formula & symmetry & case & method & atomic volume [Å³/atom] & experiment \\
\hline
L10 AuAg & - & uniaxial strain ε = +3% along [100] & DFT-PBE & 17.9 & - \\
tetragonal Nb$_2$RuFe & P4/mmm & - & DFT-PBE & 15.3 & - \\
monoclinic Ga$_4$PAsSb$_2$ & Pm & uniaxial strain ε = +1.2% along [100] & DFT-PBEsol & 25.1 & - \\
trigonal Cd$_2$Zn$_6$S$_7$Se & P3m1 & (0001)-plane biaxial strain: -1.6% & PET-OMAD-S (machine-learned potential) & 20.5 & - \\
Au2O3 & Fdd2 & +1.6% uniaxial strain along [001] & DFT-PBEsol & 13.2 & unstrained Au2O3 (Fdd2): volume 12.95 Å³/atom (diffraction) \\
monoclinic HfNb$_3$Si$_3$Ge & Pm & uniaxial strain ε = +1% along [010] & DFT-PBE & 16.3 & - \\
Ir & - & - & MEAM (force field) & 14.2 & volume 14.15 Å³/atom (diffraction) \\
tetragonal CuZn$_2$AlS$_4$ & I$\bar{4}$2m & - & PET-MAD-S 1.6 (machine-learned potential) & 19.0 & - \\
trigonal Ge$_2$Sb$_2$Te$_5$ & - & - & rVV10 & 31.6 & - \\
trigonal ordered Mg$_{0.25}$Zn$_{0.75}$O & P3m1 & (0001)-plane biaxial strain: -1.6% & PBEsol+D3 & 11.5 & - \\
AlInGa2O6 & P-3m1, no. 164 & - & MACE-MPA-0 (machine-learned potential) & 11.0 & - \\
hexagonal Sr$_2$Hg$_2$CTe & P$\bar{6}$ & 1 GPa & PBE+D4 & 26.2 & - \\
rhombohedral ordered Sn$_{1.5}$Ge$_{1.5}$As$_4$ & R$\bar{3}$m & 2 GPa & CHGNet 0.3.0 (machine-learned potential) & 24.4 & - \\
orthorhombic Hf$_2$VCN$_2$ & Immm & (001)-plane biaxial strain: -1.2% & PET-MAD-S 1.6 (machine-learned potential) & 10.8 & - \\
cubic Li$_3$Hg & Fm$\bar{3}$m & - & MACE-MPA-0 (machine-learned potential) & 17.7 & volume 17.65 Å³/atom (diffraction) \\
orthorhombic Ti$_4$CN$_3$ & Pmmm & - & MACE-MPA-0 (machine-learned potential) & 9.6 & - \\
monoclinic Sb$_2$SeTe$_2$ & C2/m & (001)-plane biaxial strain: +1% & PET-OMAD-S+D3(BJ) (machine-learned potential) & 28.1 & unstrained Sb2SeTe2 (R-3m): volume 30.32 Å³/atom (302 K, diffraction) \\
tetragonal PbGeC$_2$ & P$\bar{4}$m2 & uniaxial strain ε = +1% along [110] & DFT-PBE & 15.6 & - \\
CdZn & Fd-3m & - & DFT (r2SCAN) & 18.4 & - \\
ZrSiC2 & P3m1 & - & PET-OMat-S (machine-learned potential) & 13.5 & - \\
monoclinic In$_6$Se$_7$ & P2$_1$/m & 3 GPa & DFT (r2SCAN) & 24.7 & In6Se7 (P21) at ambient pressure: volume 25.55 Å³/atom (diffraction) \\
cubic TiWCo$_4$ & F$\bar{4}$3m & (111)-plane biaxial strain: +2.25% & MACE-MPA-0 (machine-learned potential) & 12.5 & - \\
hexagonal ordered In$_{0.5}$Ga$_{0.5}$S & P6$_3$mc & - & RPBE+D3 & 24.6 & - \\
monoclinic BaCoPO$_5$ & C2 & - & PBE+U & 14.9 & - \\
hexagonal Ag$_3$In & P$\bar{6}$m2 & - & DFT (r2SCAN) & 18.8 & Ag3In (Pm-3m): volume 17.79 Å³/atom (diffraction) \\
GaInO3 & C2/m & at 4 GPa & DFT-PBEsol & 11.3 & GaInO3 (P63/mmc) at ambient pressure: volume 11.42 Å³/atom (diffraction) \\
rhombohedral MgSnAs$_2$ & R3m & uniaxial strain ε = -3% along [0001] & DFT-PBEsol & 27.1 & - \\
InGa2N3 & Cm & -1.5% biaxial strain in the (001) plane & DFT-PBEsol & 12.4 & - \\
cubic V & Im$\bar{3}$m & - & PET-MAD-S 1.6 (machine-learned potential) & 13.5 & volume 13.86 Å³/atom (diffraction) \\
monoclinic Co$_2$Ni$_2$GeSi$_3$ & Pm & (001)-plane biaxial strain: -1.5% & SevenNet-0 (machine-learned potential) & 12.2 & - \\
hexagonal ZnS & P6$_3$mc & (0001)-plane biaxial strain: +3% & DFT-PBEsol & 20.0 & unstrained ZnS (8-layer polytype, P63mc): volume 19.71 Å³/atom (diffraction) \\
tetragonal Mn$_2$Sb & P4/nmm & NM calculation & DFT-PBEsol & 14.4 & Mn2Sb (P4/nmm): volume 18.17 Å³/atom (diffraction) \\